Calculated properties

[MACE-MPA-0 (machine-learned potential)] AlCGaO (No. 186): volume = 11.3 Å³/atom
[LDA] CoGa5Lu (No. 123), uniaxially strained by -2% along [001]: density of states within about 0.2 eV of the Fermi level = 0.266 states/eV per atom, energy relative to the unstrained cell = 3.487 meV/atom, uniaxial stress, positive in tension = -3.532 GPa
[PBEsol] O4TaTi (No. 65): lattice constant a = 6.619 Å, lattice constant b = 6.748 Å, lattice constant c = 2.984 Å, density = 7.298 g/cm³, mean distance to the nearest neighbour = 1.997 Å
[PBEsol] cadmium selenite (CdSeO3) (No. 62): theoretical band gap = 3.17 eV
[GFN1-xTB (tight binding)] ordered Ga0.75Al0.25N (No. 156), +1% biaxial strain parallel to (0001): volume = 13.0 Å³/atom
[PBEsol] KLaSe6Ti2 (No. 123): energy of formation = -1.23 eV/atom
[rigid-ion Morse (force field)] strontium germanate (SrGeO3) (No. 155): volume = 12.6 Å³/atom; vs experiment: SrGeO3 (C2/c): volume = 15.91 Å³/atom (293 K, diffraction)
[MACE-MPA-0 (machine-learned potential)] Hf2TiMoSi4 (Pmm2): energy of formation = -0.40 eV/atom
[GFN1-xTB (tight binding)] niobium diselenide (NbSe2), ultrathin sheet (remark: without LO-TO splitting): top optical phonon = 266 cm-1
[PBEsol] ordered VTa0.5Nb0.5O4 (No. 12), uniaxially strained by +3% along [100]: net moment = 0.32 μB/atom
[PBEsol] soda niter (sodium nitrate): volume = 12.4 Å³/atom; vs experiment: volume = 12.69 Å³/atom (diffraction)
[PBE] BiPb2TaO6 (Amm2) (remark: without LO-TO splitting): top optical phonon = 796 cm-1
[PBE] ordered NaCl0.5Br0.5 (No. 166), -1% biaxial strain parallel to (10-10): static permittivity = 6.6
[PET-MAD-S 1.6 (machine-learned potential)] K2HgAs (P63/mmc): shear modulus (Hill average) = 5.45 GPa, Young's modulus (Hill average) = 14.98 GPa, elastic constant C11 = 31.45 GPa, elastic constant C12 = 29.27 GPa, elastic constant C13 = 6.63 GPa, elastic constant C33 = 33.65 GPa
[SevenNet-l3i5 (machine-learned potential)] O3ScY (No. 155): energy of formation = -3.49 eV/atom
[PET-OMat-S (machine-learned potential)] luzonite-type In0.75Ga0.25As (No. 215), +3% equibiaxial strain in (001), other strain components zero: energy relative to the unstrained cell = 16.65 meV/atom, mean in-plane stress, positive in tension = 2.943 GPa